DFT results

Crystal	Symmetry	System	Functional	Theoretical E_gap [eV]	experiment
CsCdAuS2	Cmme	-	AM05	2.18	CsCdAuS2 (phase not stated): band gap 3.0 eV
chalcopyrite MgSiP2	I-42d	-	HSE06	1.99	band gap 2.03 eV (chalcopyrite, 298 K, pseudodirect, E perpendicular to c, photoconductivity)
Hg3S4Tl2	C2/c	geometry optimized at the r²SCAN+rVV10 level	HSE06	2.32	optical gap 2.05 eV (at an unstated temperature)
jamesonite (FePb4S14Sb6)	-	-	PBE0	2.54	-